compound  symmetry  case  method  remark  result  expt.
β-V2O5  P21/m  +2.4% uniaxial strain along [100], other dimensions held  PET-MAD-S 1.6+D3(BJ) (machine-learned potential)  -  strain energy per atom 2.539 meV per atom; uniaxial tensile stress (negative in compression) 2.652 GPa  -
LaSeF  R3̄m  -  DFT (r2SCAN)  -  E_form -3.25 eV/atom  -
BiAsO₄  I4₁/a  -  hybrid DFT (HSE06)  -  computed min. direct gap 4.360 eV  -
zircon ScVO₄  -  -  r2SCAN0  -  computed min. direct gap 5.285 eV  optical gap = 3.49 eV (77 K, lowest band of the luminescence excitation spectrum)
Mg₃BN₃  P6₃/m  at 12 GPa  DFT (r2SCAN)  -  atomic volume 9.3 Å3/atom  Mg3BN3 (P63/mmc) at ambient pressure: volume = 12.46 Å³/atom (diffraction)
TiNb₂Al₉  Fmmm  at 5 GPa  optPBE-vdW  -  atomic volume 15.5 Å3/atom  -
PbGe₅  P6₃mc  -  PET-OMAD-S (machine-learned potential)  -  E_form 0.14 eV/atom  -
LaGa₃Al  I4mm  -  DFT (PBEsol)  -  c-axis resistivity–mean free path product 29.15 10⁻¹⁶ Ω m²  -
CaAu₂P₄  I4/mmm  -  DFT (r2SCAN)  -  computed bandgap 0.00 eV  -
K2NiF4-type Sr₂TiO₄  -  -  SG4  -  average high-frequency dielectric constant 5.054; mean long-wavelength refractive index 2.248; linear birefringence (e-ray index minus o-ray index) -0.073  electronic permittivity = 4.5 (powder, infrared reflectivity fit)
CaAg2Ge2  I4/mmm  +2% uniaxial strain along [110], other dimensions held  DFT (r2SCAN)  -  computed bandgap 0.00 eV  -
SrAuZnSi₂  I4̄m2  -  hybrid DFT (HSE06)  without LO-TO splitting  ω_max(Γ) 404 cm^-1  -
Ni₃C  R3̄c  +1.2% biaxial strain in the (0001) plane  hybrid DFT (HSE06)  -  density of states within about 0.2 eV of the Fermi energy 0.356 states/eV per atom; strain energy per atom 2.192 meV per atom; mean in-plane stress σ∥ (positive = tensile) 3.157 GPa  -
AgPt₃Cu₂Al₂  Fmmm  -  hybrid DFT (HSE06)  -  polycrystalline transverse sound velocity 2.373 km s⁻¹; elastic Debye temperature θD 327.7 K  -
WTaAl₁₀  P312  -  HISS  -  density of states within about 0.4 eV of the Fermi energy 0.215 states/eV per atom  -
CaPbHf2O6  Imm2  +2% biaxial strain in the (100) plane  DFT (r2SCAN)  -  computed bandgap 3.73 eV  -